When CdCl2 in P-3m1, trigonal is calculated with HSE06, the computed band-gap energy is 5.00 eV. Experimentally, CdCl2 (R-3m) has a band gap of 6.4 eV (single crystal, near-normal-incidence reflectance).
We ran r2SCAN+rVV10 on Y2O2(SeO3) in P21/m, monoclinic and found that its computed band-gap energy is 4.52 eV.